When rubidium tellurate (Rb₂TeO₄) in I4/mmm is calculated with HSE06, the conduction-band effective mass is 0.65 m₀.
We ran PBEsol+DMFT on Cr2Ta2C3 in C2/m and found that its largest long-lived d-shell local moment in the paramagnetic state is 0.221 Bohr magnetons, its max. d-shell μ_inst is 1.893 Bohr magnetons and its effective mass enhancement is 1.206.
When SrZrGe2O7 in C2 is calculated with SevenNet-l3i5 (machine-learned potential) (remark: without LO-TO splitting), the maximum zone-center phonon frequency (no LO-TO splitting) is 818 cm⁻¹.
We ran HSE06 on MgBe₂P₂ in P3̄m1 (on the lattice of MgBe2As2) and found that its calculated band gap is 1.4 eV.
When Li₃ClI₂ in Imm2 is calculated with r2SCAN+D3(BJ), the m_h* (harmonic average over directions) is 1.115 m₀.
When CdCu2Zn4 in I4/mmm is calculated with GGA-PBEsol, the V/N is 14 Å3/atom.
When alpha-Al₄SiC₄ (+1% uniaxial strain along [1-100]) is calculated with MS2, the calculated minimum direct band gap is 1.949 eV. As measured, unstrained Al4SiC4 (hexagonal wurtzite-type Al4SiC4, P63mc) has a smallest direct gap of 3.2 eV (phase modulated spectroscopic ellipsometry).
When In₄NAs₂Bi in R3m is calculated with HSE06, the enthalpy of formation is 0.1 eV atom⁻¹.
We ran OFR2 on GeTi₃C₃Sn in Amm2 (remark: doubtful: it includes the strain energy of another functional's geometry) and found that its enthalpy of formation is 0.2 eV atom⁻¹.
When ScTiMn₄ in F4̄3m (-3% biaxial strain in the (111) plane) is calculated with GGA-PBEsol, the lattice constant a is 6.697 Å, the D_calc is 6.933 g/cm^3, the mean distance to the closest neighbouring atom is 2.464 Å, the smallest first-neighbour distance of titanium is 2.726 Å, the distance from Ti to its farthest first-shell neighbor is 2.996 Å and the out-of-plane strain ε_⊥ for the (111) orientation is 3.653 %.
We ran sX-LDA on gamma-molybdenum monocarbide in P6̄m2 (+3% biaxial strain in the (10-10) plane) and found that its calculated band gap is 0.0 eV. Experimentally, unstrained MoC (phase not stated) has a band gap of 0 eV (a metal, no gap).
We ran r²SCAN on Ag₅Cu in P3̄m1 and found that its bulk resistivity at room temperature is 3 μΩ cm.